First-principles data

Compound  Symmetry  Case  Functional  Remark  Result  experiment
Cu3Au-type Ir3Ta  -  at 2 GPa  vdW-DF-cx  -  mean atomic volume 15 Å³ per atom  Ir3Ta (Pm-3m) at ambient pressure: volume 14.67 Å³/atom (diffraction)
tetragonal RuBaP  P4/nmm  -  HSE06  without LO-TO splitting  maximum zone-center phonon frequency (no LO-TO splitting) 385 cm-1  -
monoclinic SrH2PbO2Br2  Cm  -  rMS-RPBEl  -  ΔEf -1.4 eV/atom  -
rhombohedral ordered Ga0.4Al0.6N  R3m  (0001) biaxial strain, ε = -2.4%  r2SCAN  without LO-TO splitting  maximum zone-center phonon frequency (no LO-TO splitting) 879 cm-1  -
spinel copper(II) gallate  -  -  r2SCAN+D3(BJ)-ATM  -  spin polarisation near the Fermi level -97.25 %; largest on-site spin moment 0.660 Bohr magnetons  -
indium vanadate-V  -  (100) biaxial strain, ε = +1.5%  HSE06  -  theoretical min. direct gap 2.936 eV  -
orthorhombic AlGaAg2Sr  Imm2  same cell size and shape as SrAg2GaSn  PBEsol  -  room-temperature resistivity 34 micro-ohm cm  -
NbWMoS6  Cm  -  r2SCAN+rVV10  -  ΔEf -1.1 eV/atom  -
rhombohedral ordered Hg0.25Mg0.75S0.75Se0.25  R3m  -  PET-OMAD-S (machine-learned potential)  -  B0 54 GPa  -
Y3RhIn2Al3  P-62m  -  SevenNet-l3i5 (machine-learned potential)  -  frequency of the lowest Γ-point optical mode (negative values denote imaginary frequencies) 79.90 cm-1  -
La2Sc3In2N7  R3m  -  PBEsol  without LO-TO splitting  maximum zone-center phonon frequency (no LO-TO splitting) 566 cm-1  -
trigonal lithium iodide  P-3m1  -  r2SCAN+rVV10  -  theoretical min. direct gap 4.692 eV  LiI (NaCl structure, Fm-3m): band gap 6.1 eV
orthorhombic AgGe2SiP4  Fmm2  -  MS2  -  theoretical VBM–CBM gap 0.0 eV  -
orthorhombic Al2Lu3Y3O2  Fmmm  -  PBEsol  -  mean atomic volume 20 Å³ per atom  -
Y3TiO  Pm-3m  -  PBEsol  -  ΔEf -1.1 eV/atom  -
cubic HfO2  Fm-3m  -  PET-OMAD-S+D3(BJ) (machine-learned potential)  -  mean atomic volume 10 Å³ per atom  volume 11.15 Å³/atom (diffraction)
hexagonal InPdSr  P-6m2  -  r2SCAN+SOC  -  theoretical VBM–CBM gap 0.0 eV  -
tetragonal NbBaNO2  P4mm  -  rSCAN  -  mean atomic volume 15 Å³ per atom  -
rhombohedral SrRaBr4  R-3m  (0001) biaxial strain, ε = +3%  PBEsol  -  strain energy per atom 6.362 meV per atom; average in-plane normal stress (+ tensile, − compressive) 0.935 GPa  -
tetragonal TlCs4Br5  I4  (001) biaxial strain, ε = -0.5%  PBEsol  -  ε(0) 8  -
rhombohedral Zn3Hg2Be2Te7  R3m  -  r2SCAN  -  directionally averaged hole effective mass (harmonic mean) 0.259 mₑ  -
TiNbO4  I-4m2  -1% uniaxial strain along [001]  PBEsol  without LO-TO splitting  maximum zone-center phonon frequency (no LO-TO splitting) 597 cm-1  -
orthorhombic Ni2Co2PdPt  Imm2  -  r2SCAN  -  mass density 12.09 g cm⁻³; ⟨dNN⟩ 2.476 angstrom; a-axis lattice constant 4.681 angstrom; lattice parameter b 4.703 angstrom; lattice constant c 6.697 angstrom; average distance from Ni to its 6 nearest neighbors 2.355 angstrom  -
monoclinic CaH4Se2Br2  C2/m  -  MACE-MPA-0+D3(BJ) (machine-learned potential)  -  ΔEf -0.8 eV/atom  -